Simulation summary

| formula | symmetry | case | experiment | method | remark | result |
|---|---|---|---|---|---|---|
| tetragonal AlPd3 | P4/mbm, no. 127 | gallium incorporated on the aluminum sublattice (Ga_{Al}), 1 in 8 | - | SevenNet-l3i5 (machine-learned potential) | - | substitution energy 0.50 eV |
| orthorhombic AgAu4Pt | Cmc21, no. 36 | (010)-oriented surface, 14.8 Å film | - | GGA-PBEsol | doubtful: this method may have relaxed the cell to another structure than the given one | work function 5.09 eV |
| monoclinic VMgI4 | P2/m, no. 10 | 2D form, 2 layers | - | HSE06+D3 | - | mean distance to the nearest neighbour 2.868 Å; height between the outermost atoms 10.30 Å; mean spacing of the layers 7.009 Å |
| β-GaAgO2 | - | - | a = 5.562, b = 7.147, c = 5.469 Å (synchrotron powder XRD, on the paper's own axes) | r²SCAN | - | lattice constant a 5.518 Å; lattice constant b 7.161 Å; lattice constant c 5.518 Å |
| tetragonal Pd3Ti5 | P4/mmm, no. 123 | - | - | SevenNet-0 (machine-learned potential) | doubtful: it relaxed to a cell whose proportions differ from the given one's by over 8% | volume 16.1 Å³ per atom |
| CaMg2AsSb | P3m1 | (11-20) surface, 11.2 Å film | - | r²SCAN | - | surface energy 0.77 J/m² |
| tetragonal Rh5Hf4Sc | P4/mmm, no. 123 | - | - | PET-MAD-S 1.6 (machine-learned potential) | without LO-TO splitting | top optical phonon 242 cm⁻¹ |
| tetragonal Pd4WV | P4/mmm, no. 123 | - | - | PET-OMAD-S (machine-learned potential) | without LO-TO splitting | top optical phonon 277 cm⁻¹ |
| orthorhombic CoHfSi | Pnma, no. 62 | (001)-oriented surface, 3.5 Å film | - | HISS | - | work function 3.60 eV |
| CuSnBiSe3 | P21/m | (001) surface, 8.8 Å film | - | GGA-PBEsol | - | ionization potential 4.54 eV |
| monoclinic FeCsI4 | P21/c, no. 14 | sulfur incorporated on the iodine sublattice (S_{I}) (site 4 of 4), 1 in 16 | - | N12 | not the ground state | calculated gap between filled and empty levels 0.134 eV |
| rhombohedral NiPd3Sb8 | R-3, no. 148 | - | - | r²SCAN | - | density of states within about 0.4 eV of the Fermi level 0.351 states/eV per atom |